Benchmark for rock-salt TmAs (Fm-3m)

Lattice constant a: calculated: GGA-PBEsol 5.707 Å; GGA-PBE 5.738 Å; revTPSS 5.688 Å; PBE0 5.723 Å; AM05 5.657 Å; HSEsol 5.665 Å; vdW-DF2 5.88 Å; HSE06 hybrid DFT 5.722 Å; optB86b-vdW 5.695 Å; DFT-LDA 5.594 Å; vdW-DF-cx 5.671 Å; r2SCAN meta-GGA 5.716 Å; PBE+D3 5.669 Å; r2SCAN+rVV10 5.693 Å | measured: 5.719 Å (NaCl structure)
Volume: calculated: optB86b-vdW 23.09 Å³/atom; HSEsol 22.73 Å³/atom; vdW-DF3-opt2 23.04 Å³/atom; GGA-PBE 23.61 Å³/atom; LAK 24.25 Å³/atom; BLYP 24.74 Å³/atom; HSE06+D3 22.3 Å³/atom; r2SCAN meta-GGA 23.38 Å³/atom; GGA-PBEsol 23.23 Å³/atom; DFT-LDA 21.88 Å³/atom; RPBE 24.31 Å³/atom; HSE06 hybrid DFT 23.42 Å³/atom; PBE0 23.43 Å³/atom; r2SCAN+rVV10 23.06 Å³/atom | measured: 23.28 Å³/atom (diffraction)
Formation energy: calculated: r2SCAN meta-GGA -1.79 eV/atom; r2SCANh -1.819 eV/atom; HSEsol -1.765 eV/atom; HSE06 hybrid DFT -1.719 eV/atom; r2SCAN0 -1.879 eV/atom; r2SCAN+D4 -1.79 eV/atom; B3LYP -1.715 eV/atom; GGA-PBE -1.51 eV/atom; PBE0 -1.74 eV/atom; MS2 -1.571 eV/atom; SCAN -1.675 eV/atom; DFT-LDA -1.575 eV/atom; HSE06+D3 -1.821 eV/atom; GGA-PBEsol -1.542 eV/atom | measured: -72.8 kcal/mol, or -1.58 eV/atom (formation enthalpy, NaCl structure)